Al2ZnSiP4 in I-42m, tetragonal, same cell size and shape as ZnGa2SiP4 by B3LYP+SOC => lowest optical-branch frequency at the BZ center (negative for an imaginary mode) 130.5 cm^-1
SnScCu in P6_3mc, hexagonal, same cell size and shape as CuTiSn by r²SCAN => density of states N(E) averaged over approximately EF ± 0.2 eV 0.428 states/eV per atom
Ga7Zn in Fm-3m, cubic by HSE12 => mean atomic volume 18.0 Å3/atom
TaRu2Si in P4/mmm, on the lattice of WRu2Si by rev-vdW-DF2 => density of states N(E) averaged over approximately EF ± 0.2 eV 0.718 states/eV per atom, ⟨vF⟩ 4.873 10⁵ m/s
AlCo2Ge2 in P-3m1, trigonal by SCAN => density of states N(E) averaged over approximately EF ± 0.2 eV 0.362 states/eV per atom
In4PAsSb2 in R3m, rhombohedral, 1.5 GPa by HSE => calculated energy gap 0.00 eV
BiNi2PO7 in Cm, monoclinic, same cell size and shape as Ni2VPO7 by GGA-PBEsol => largest atomic spin magnetic moment 1.544 Bohr magnetons
SnS2 in R-3m, +0.8% biaxial strain in the (0001) plane by rev-vdW-DF2 => calculated lowest direct bandgap 0.898 eV; vs measured: unstrained SnS2 (P-3m1): smallest direct gap = 2.88 eV (optical measurement)
MoTaC2 in R3m, rhombohedral by HSE => calculated energy gap 0.00 eV
TiYGe in P4/nmm, tetragonal by MS0 => mean atomic volume 21.0 Å3/atom; vs measured: volume = 20.85 Å³/atom (diffraction)
Mg2NaRbAs2 in P4mm, tetragonal by GGA-PBEsol => heat of formation -0.62 eV per atom
ordered PbSe0.5Te0.5 in P4/nmm, tetragonal, +1.6% (001) biaxial strain by PET-OMat-S (machine-learned potential) => strain energy per atom 5.381 meV/atom, average in-plane normal stress (+ tensile, − compressive) 1.560 GPa